crystal; space group; theory; result; expt.
Zr3B3N; R-3m; r²SCAN; "G 153 GPa; elastic modulus (E) 372 GPa"; -
dilithium acetylide (Li2C2); Immm, No. 71; r2SCAN+rVV10 with the gap of HSE06, with independent particles; "largest principal static electronic refractive index n(0) 2.04; oscillator energy in the single-oscillator model of refractive index dispersion 7.4 eV"; -
tin tantalum selenide Sn2TaSe2; Fmm2, No. 42; r2SCAN+rVV10; calculated bandgap 0.00 eV; -
Li15Mg9Pd11AgSn12; P3m1, No. 156; r2SCAN+rVV10; volume per atom 16.6 Å³ per atom; -
Al2Ti3Si2O13; P31m, No. 157; DD-RSH-CAM; calculated difference between the lowest direct and fundamental band gaps (E_dir − Eg) in DD-RSH-CAM 0.13 eV; -
ZnGa4P4S; R3m, No. 160; HSE06; volume per atom 20.4 Å³ per atom; -
holmium tantalum carbide HoTaC2; R-3m, No. 166; r2SCAN with the coupling to phonons; linear specific heat coefficient at the r2SCAN level 1.79 mJ/(mol K²); -
nitrosyl hexafluoroarsenate ((NO)(AsF6)); P1, No. 1; HSE06; calculated Eg (direct) 5.19 eV; -
KBaPb2Hf2TiTaS12; P-1, No. 2; r2SCAN with the gap of HSE06, with independent particles; "thin-film extinction coefficient (k) at λ = 248 nm 1.63; film RI at 248 nm 2.73"; -
Sr4AgHgSnSb; P4/mmm; r²SCAN; net spin moment 0.00 Bohr magnetons per atom; -
ceria (CeO2); Fm-3m; r²SCAN; volume per atom 13.4 Å³ per atom; volume = 13.19 Å³/atom (295 K, diffraction)
promethium aluminum germanide PmAl2Ge2; P-3m1, No. 164; r²SCAN; room-temperature resistivity 19.6 micro-ohm cm; -